Calculated properties

Within HSE06, Fr4AuCl3 (space group Cmmm, No. 65) is found to have a calculated band gap of 3.63 eV.
Within r2SCAN, AgScGeS3 (space group Pnma, No. 62) is found to have a calculated band gap of 1.20 eV.
Within HSE06, Cs2(UO2)2(SeO4)3 (space group P-421m) is found to have a calculated band gap of 4.53 eV.
RbCuC2 (space group P42/mmc, No. 131) was studied in HSE06, where its calculated band gap equals 3.09 eV.
Within GW (G₀W₀@r2SCAN), rhombohedral boron monosulfide is found to have a calculated band gap of 3.46 eV. In the lab, it shows a band gap of 3.1 eV (rhombohedral layered r-BS, powder, 300 K, UV-visible absorption spectroscopy).
NaCaPuBr6 (space group P-31c, No. 163) was studied in r2SCAN+U, where its calculated band gap equals 2.01 eV.
Within GW (G₀W₀@r2SCAN), Ba2Nb6O15(TeO3)2 (space group C2/m) is found to have a calculated band gap of 3.90 eV.
CdHF3 (space group P21/c, No. 14) was studied in r2SCAN, where its calculated band gap equals 4.65 eV.
Lu3CdN (space group Pm-3m, No. 221) was studied in r2SCAN, where its calculated band gap equals 0.00 eV.
scheelite-type strontium chromate(VI) was studied in HSE06, where its calculated band gap equals 3.85 eV. In experiments on SrCrO4 (P21/c), the band gap is 2.44 eV.
Li4Th3Sn4 (space group Immm, No. 71) was studied in HSE06, where its calculated band gap equals 0.00 eV.
Within r2SCAN, Mn2Pd6Cu (space group P42/mnm, No. 136) is found to have a calculated band gap of 0.00 eV.
SrYCoO4 (space group Aem2, No. 39) was studied in HSE06, where its calculated band gap equals 3.02 eV.
Within HSE06, Sr2SnTe2S2 (space group P21/m, No. 11) is found to have a calculated band gap of 0.94 eV.
K2TiTeO6 (space group R3, No. 146) was studied in HSE06, where its calculated band gap equals 4.13 eV.
Sn2OF2 (space group C2/m, No. 12) was studied in HSE06, where its calculated band gap equals 3.12 eV.
Within HSE06, rubidium tetratitanate (Rb2Ti4O9) (space group C2/m, No. 12) is found to have a calculated band gap of 4.79 eV.
Mg5CrSe6 (space group C2/m, No. 12) was studied in HSE06, where its calculated band gap equals 1.71 eV.
C10H4Br4N2 (space group Cc) was studied in HSE06, where its calculated band gap equals 4.18 eV.
Hf6TiIn (space group P4/mmm, No. 123) was studied in r2SCAN, where its calculated band gap equals 0.00 eV.
Within r2SCAN+U, GdNi2O4 (space group Fd-3m) is found to have a calculated band gap of 0.00 eV.
Within HSE06, Mg6NiO8 (space group Fm-3m, No. 225) is found to have a calculated band gap of 3.19 eV.
MnCo3H4 (space group Pm-3m, No. 221) was studied in HSE06, where its calculated band gap equals 0.00 eV.
aluminium trifluoride (AlF3) (space group P4/nmm, No. 129) was studied in HSE06, where its calculated band gap equals 10.03 eV. When AlF3 (R-3c) is measured, the band gap is 11.0 eV (approximate value).